Calculated properties

At the rVV10 level, C10F8 (P21/c) (at 1 GPa) shows a volume per atom of 11.3 Å³ per atom. Experimentally, C10F8 (P21/c) at ambient pressure has a volume of 11.76 Å³/atom (100 K, diffraction).

At the GGA-PBEsol level, W2CoAl3 (R-3m) (-3% biaxial strain in the (0001) plane) shows a volume per atom of 12.9 Å³ per atom.